formula & symmetry & case & functional & remark & result & experiment \\
\hline
triclinic TiSi₂GeO₈ & P1̄, #2 & under 8 GPa & PBEsol & - & calculated band-gap energy 1.73 eV & - \\
monoclinic In₄PAs₃ & Cm, #8 & - & rSCAN & - & heat of formation -0.38 eV/atom & - \\
hexagonal TiCoSi & P6̄2m, #189 & under uniaxial strain of +1.5% in the [0001] direction & PBEsol & - & N(E) within ~0.2 eV of E_F 0.679 states/eV per atom; E(ε) − E(0) 1.615 meV/atom; uniaxial normal stress (compression negative) 3.319 GPa & - \\
rhombohedral Tl₃AsSe₃ & R3m, #160 & under 1 GPa & GW (G0W0 from PBE) & - & calculated minimum direct energy gap 0.976 eV & Tl3AsSe3 (R3m) at ambient pressure: band gap = 1.3 eV \\
GaAs & P63/mmc & - & rev-vdW-DF2 & doubtful & N(E) within ~0.2 eV of E_F 0.138 states/eV per atom & - \\
monoclinic MgZn₅S₆ & Cm, #8 & - & PBE & - & average of the 4 shortest interatomic distances from the S site 2.378 angstrom & - \\
Cd2ZnTe3 & Imm2 & +1.5% uniaxial strain along [001] & bond-order (force field) & without LO-TO splitting & top zone-centre optical mode 231 1/cm & - \\
rhombohedral Y₄Fe₉Ge₅ & R3m, #160 & - & PBE & - & magnetic moment per atom 0.26 μB/atom & - \\
orthorhombic Sn₂BiTaO₆ & Pmm2, #25 & - & vdW-DF-C09 & - & electron effective mass 0.58 m₀ & - \\
WSTe & Pm & - & rev-vdW-DF2 & - & V/N 21.9 A^3/atom & - \\
orthorhombic PbGaAlTe₄ & I222, #23 & - & LDA & doubtful & calculated minimum direct energy gap 1.061 eV & - \\
WZ InP & - & under uniaxial strain of +1.6% in the [11̄00] direction & GFN1-xTB (tight binding) & without LO-TO splitting & top zone-centre optical mode 334 1/cm & unstrained InP (zinc blende (B3), F-43m): highest zone-centre phonon = 306.9 cm⁻¹ (confocal micro-Raman) \\
monoclinic AuAgIn₃ & C2, #5 & - & r²SCAN & - & mean first-shell distance at the In site 2.931 angstrom & - \\
orthorhombic ZrNbSi₂ & Immm, #71 & - & PET-OMat-S (machine-learned potential) & - & lowest zone-center optical phonon frequency (negative if imaginary) 63.41 1/cm & - \\
Nb₂ReS₆ & - & two-dimensional structure & AM05 & - & N(E) within ~0.2 eV of E_F 0.382 states/eV per atom & - \\
Sr3HfTi2O9 & P4/mmm & -0.8% biaxial strain in the (110) plane & PBEsol+U & - & calculated minimum direct energy gap 2.396 eV & - \\